Calculated properties

crystal & space group & case & expt. & functional & remark & highest zone-center phonon frequency [cm⁻¹] \\
\hline
Hf4PdPt3Ge4 & P-43m & on the lattice of Ti4PdPt3Ge4 & - & HSE & without LO-TO splitting & 260 \\
HfScZnGa & I-4m2 & on the lattice of HfTiZnGa & - & HSE & without LO-TO splitting & 281 \\
ordered GaP0.4Sb0.6 & I-4m2, #119 & - & - & PET-OMat-S+D3(BJ) (machine-learned potential) & without LO-TO splitting & 328 \\
AgZnGe & F-43m & - & - & vdW-DF3-opt1 & without LO-TO splitting & 167 \\
ordered Zr0.5Ti0.5CoCuIn & P-4m2, #115 & - & - & r²SCAN & without LO-TO splitting & 237 \\
Cs4PI & R-3m, #166 & - & - & GGA-PBEsol & without LO-TO splitting & 178 \\
Sc3NiCu2 & Cmmm & +3% biaxial strain in the (001) plane & - & PET-OMat-S (machine-learned potential) & without LO-TO splitting & 214 \\
CdBeO2 & Pmn21, #31 & - & - & HISS+SOC & without LO-TO splitting & 866 \\
Ti4Ni4In2BiSb & I-4 & -1.5% biaxial strain in the (001) plane & - & GGA-PBEsol & without LO-TO splitting & 278 \\
epsilon-diindium trisulfide & - & +3% shear strain between [0001] and [1-100] & unstrained In2S3 (beta, I41/amd): highest zone-centre phonon 368 cm⁻¹ (300 K, Raman) & PET-OMAD-S (machine-learned potential) & without LO-TO splitting & 341 \\
MoV2NbB4 & Amm2, #38 & - & - & GGA-PBEsol & without LO-TO splitting & 766 \\
YKS2 & R-3m, #166 & +2% biaxial strain in the (11-20) plane, other dimensions held & - & HSE & without LO-TO splitting & 264 \\